Simulation summary

When TiAu₄ in I4/m (+1% strain applied along the [100] axis) is calculated with r²SCAN, the unit-cell edge length c is 3.944 Å, the ρ_calc is 16.34 g/cm³, the ⟨dNN⟩ is 2.804 Å, the distance from titanium to the closest atom in its first coordination shell is 2.835 Å and the maximum first-shell bond length around titanium is 2.937 Å. As measured, unstrained TiAu4 (NiMo4 type, I4/m) has c = 3.976 Å.
We ran PBE0-1/3 on Li₄CdN₂ in C2/m and found that its threshold energy for strong absorption (10 per micrometer) is 4.060 eV, its reflectance at 589 nm is 15.98 %, its refractive index at 589 nm is 2.332, its optical constant k at λ = 589 nm is 0.000, its refractive index at 193 nm is 1.719 and its optical constant k at λ = 193 nm is 1.389.
When NbAu6Ni in P4/mmm is calculated with PBEsol, the volume per atom is 17 Å³/atom.
When Ba2Sc3GaO8 in P3 is calculated with PBEsol, the ΔEf is -3.0 eV atom⁻¹.
When Li₈AgAuBr₆ in Immm is calculated with HSE06, the ΔEf is -1.2 eV atom⁻¹.
We ran r2SCAN+D3(BJ) on HfH₂Se₂ in C2/m and found that its bulk modulus B0 is 17 GPa.
When Sr4Sb2O in I4mm is calculated with HSE06, the volume per atom is 31 Å³/atom.
We ran PBEsol on La₄Au₃Li in Pmm2 (lattice fixed to that of La₄Au₃Zn) and found that its electronic DOS in a window of about ±0.2 eV centered on the Fermi energy is 0.991 states/eV per atom, its shear modulus (VRH average) is 7.44 GPa, its VRH Young's modulus is 21.38 GPa, its Hill-averaged Poisson ratio is 0.438, its longitudinal sound velocity vl (polycrystalline) is 2.726 km/s and its shear sound speed (polycrystalline) is 0.907 km/s.
We ran LDA on Hf₃FeIr₂ in P4/mmm (+1.2% biaxial strain parallel to (001)) and found that its DOS spin polarization near EF is 23.51 % and its largest local magnetic moment (spin contribution) is 1.029 Bohr magnetons.
We ran PBEsol on ilmenite zinc metastannate (uniaxial [0001] strain of +1%, laterally clamped) and found that its directionally averaged hole effective mass (harmonic mean) is 2.462 m0, its E_strain is 0.589 meV/atom and its stress along the uniaxial loading direction (positive for tension) is 2.098 GPa.
When LiUO₃ in R3̄c is calculated with PBEsol, the lowest zone-center optical phonon frequency (negative if imaginary) is -70.90 cm-1.
We ran PBEsol+SOC on RbFeCl₃ in Pm3̄m (-1.5% strain applied along the [001] axis) and found that its largest local magnetic moment (spin contribution) is 3.293 Bohr magnetons and its magnitude of the largest atomic orbital magnetic moment is 0.242 Bohr magnetons. Experimentally, unstrained RbFeCl3 (P63/mmc) has an ordered moment of 2 μB (for Fe, 1.6 K, neutron powder diffraction).